| Formula | Symmetry | Method | Result | expt. |
|---|---|---|---|---|
| Cr2TaO6 | P2_1 | r2SCAN+U | largest atomic moment 2.17 μB; magnetisation 0.62 T; lead of parallel spins over the best other order 3.8 meV per magnetic atom | - |
| Fe3VO6 | R3 | r2SCAN+U | largest atomic moment 3.90 μB; magnetisation 0.34 T; lead of parallel spins over the best other order -94.8 meV per magnetic atom | - |
| NaLaCrRuO6 | P2_1 | r2SCAN+U | largest atomic moment 2.18 μB; magnetisation 0.00 T; lead of parallel spins over the best other order -200 meV per magnetic atom | - |
| KCu2H3O2(SO4)2 | C2/m | r2SCAN meta-GGA | largest atomic moment 0.71 μB; magnetisation 0.00 T; lead of parallel spins over the best other order -2 meV per magnetic atom | - |
| Fe7Al | Im-3m | DFT (PBE) | largest atomic moment 2.45 μB; magnetisation 1.98 T; size of the spin polarisation at Fermi level 12 %; lead of parallel spins over the best other order 134 meV per magnetic atom | - |
| MnGe (manganese monogermanide) | P6_3/mmc | r2SCAN meta-GGA | largest atomic moment 3.31 μB; magnetisation 1.10 T; size of the spin polarisation at Fermi level 25 %; lead of parallel spins over the best other order 26 meV per magnetic atom | MnGe (B20, P213): saturation moment per atom = 0.95 μB (in a saturating field, 5 K, approximate; field-induced technical saturation above about 13 T, helimagnet, magnetization curves); MnGe (P213): ordered moment = 1.81 μB (for Mn, in a model of a helix of constant moment, at 1.8 K, by neutron diffraction, on a powder) |
| CrVI2Br2 | C2/c | r2SCAN+U+rVV10 | largest atomic moment 3.60 μB; magnetisation 0.00 T; lead of parallel spins over the best other order -27 meV per magnetic atom | - |
| FeVF6 | P4/mmm | r2SCAN+U | largest atomic moment 4.08 μB; magnetisation 0.00 T; lead of parallel spins over the best other order -82 meV per magnetic atom | - |
| KFeO2 (potassium ferrite) | C2/c | r2SCAN+U | largest atomic moment 3.67 μB; magnetisation 0.00 T; lead of parallel spins over the best other order -109.2 meV per magnetic atom | KFeO2 (Pbca): ordered moment = 3.91 μB (for Fe, neutron powder diffraction) |
| KMnVO4 | P321 | r2SCAN+U | largest atomic moment 3.97 μB; magnetisation 0.00 T; lead of parallel spins over the best other order -6 meV per magnetic atom | - |
| LiCuFeF6 | C2 | r2SCAN+U | largest atomic moment 4.05 μB; magnetisation 0.49 T; lead of parallel spins over the best other order -33 meV per magnetic atom | - |
| SrMnSbAs | Imm2 | r2SCAN+rVV10 | largest atomic moment 3.99 μB; magnetisation 0.00 T; size of the spin polarisation at Fermi level 0.0 %; lead of parallel spins over the best other order -401.6 meV per magnetic atom | - |